Compound & Symmetry & System & Theory & Remark & Result & measured \\
\hline
KNa2Au3SbP & R3m & - & rev-vdW-DF2 & doubtful: the gap is so narrow that the bands may be crossed or inverted & calculated lowest direct band-gap energy E_dir 0.360 eV & - \\
Na2H2S & C2/c & - & B1WC & - & calculated lowest direct band-gap energy E_dir 4.849 eV & - \\
Al6PAs4Sb & Pmm2 & - & MN12-SX & - & calculated lowest direct band-gap energy E_dir 1.726 eV & - \\
HfSSe & P3m1 & -2% biaxial strain in the (0001) plane & HSE12s & - & calculated lowest direct band-gap energy E_dir 1.742 eV & - \\
In2Ge2S7 & C2/m & - & HSE06 & doubtful: it relaxed to a cell whose proportions differ from the given one's by over 8% & calculated lowest direct band-gap energy E_dir 1.126 eV; hole conductivity effective mass (directional harmonic mean) 0.317 mₑ & - \\
Rb2Au2HfS4 & C222 & - & TPSS & - & calculated lowest direct band-gap energy E_dir 1.414 eV & - \\
ordered Mg0.4Cd0.6Se & R-3m & +3.6% shear strain between [1-100] and [11-20] & r2SCAN+D4 & - & calculated lowest direct band-gap energy E_dir 1.082 eV & - \\
Ca3S2Se & Immm & - & GW (G0W0@HSE06) & - & calculated lowest direct band-gap energy E_dir 4.695 eV & - \\
PbMg5Se6 & C2/m & - & HSE03 & - & calculated lowest direct band-gap energy E_dir 3.031 eV; hole conductivity effective mass (directional harmonic mean) 0.607 mₑ & - \\
ordered BeSnP1.5Sb0.5 & C2 & - & TPSSh & - & calculated lowest direct band-gap energy E_dir 1.057 eV & - \\
ordered Mg0.5Cd0.5SiAs2 & I-4 & - & BLYP & - & calculated lowest direct band-gap energy E_dir 0.581 eV & - \\
Ba2ZrSnO6 & P4/mmm & - & rSCAN & - & calculated lowest direct band-gap energy E_dir 3.378 eV & BaZr0.5Sn0.5O3 (alloy, Pm-3m): band gap = 4.2 eV (UV-vis diffuse reflectance at room temperature) \\
Cs2Pd3Se4 & Fmmm & - & r2SCAN50 & - & calculated lowest direct band-gap energy E_dir 4.653 eV & - \\
K2CdGeSe4 & I-42m & - & B1WC & - & calculated lowest direct band-gap energy E_dir 2.929 eV & - \\
MgCdZn2S4 & R3m & -3.6% uniaxial strain along [11-20], other dimensions held & MS1 & - & calculated lowest direct band-gap energy E_dir 2.174 eV & - \\
Pt2SSe & P-4m2 & - & MN12-SX & - & calculated lowest direct band-gap energy E_dir 1.815 eV & - \\
Al2S2Se & Cc & on the lattice of Ga2S2Se & HISS+SOC & - & calculated lowest direct band-gap energy E_dir 4.564 eV & - \\
ordered Ba0.75Sr0.25HfO3 & Amm2 & +1.2% biaxial strain in the (001) plane & HSE06 & - & calculated lowest direct band-gap energy E_dir 5.265 eV & - \\
Mg2Cd3S5 & R3m & at 2 GPa & LDA & - & calculated lowest direct band-gap energy E_dir 1.804 eV & - \\
La4Ti3O12 & R-3 & +2.4% biaxial strain in the (11-20) plane, other dimensions held & r2SCAN & - & calculated lowest direct band-gap energy E_dir 3.423 eV & La4Ti3O12 (R-3): optical gap = 3.9 eV (at an unstated temperature, from a diffuse-reflectance Tauc plot, on a powder) \\
ordered Ga0.8Al0.2P0.2As0.8 & R3m & - & HSEsol & - & calculated lowest direct band-gap energy E_dir 1.487 eV & - \\
ordered Si0.5Ge0.5Cl2 & Pmn2_1 & +2% biaxial strain in the (100) plane & HISS & - & calculated lowest direct band-gap energy E_dir 3.299 eV & - \\
CsInW2O8 & P-3m1 & -3% biaxial strain in the (10-10) plane & HSE06 & - & calculated lowest direct band-gap energy E_dir 6.239 eV & - \\
MgCdSe2 & P4/mmm & - & HSE06 & - & calculated lowest direct band-gap energy E_dir 1.431 eV & - \\
Ag3NbS2TeSe & Cm & - & r2SCAN & - & calculated lowest direct band-gap energy E_dir 1.912 eV & - \\
Ga3B2As5 & I-4m2 & - & optB88-vdW & - & calculated lowest direct band-gap energy E_dir 0.314 eV & - \\
LiGeN & P6_3mc & - & HSE06 & - & calculated lowest direct band-gap energy E_dir 3.247 eV & - \\
AgIn3As2S2 & P-4m2 & at 1.5 GPa & MN15 & - & calculated lowest direct band-gap energy E_dir 2.059 eV & - \\
ordered Ga0.75Al0.25P & P-4m2 & on the lattice of Ga3AlAs4 & WC & - & calculated lowest direct band-gap energy E_dir 1.135 eV & - \\
CaSc2O4 & Fd-3m & - & DD-r2SCANH+SOC & - & calculated lowest direct band-gap energy E_dir 7.065 eV & - \\
Cs2Sb2STe3 & P1 & - & LDA & - & calculated lowest direct band-gap energy E_dir 1.476 eV & - \\
LuInNb2O8 & Cm & - & HSE06 & - & calculated lowest direct band-gap energy E_dir 5.535 eV & - \\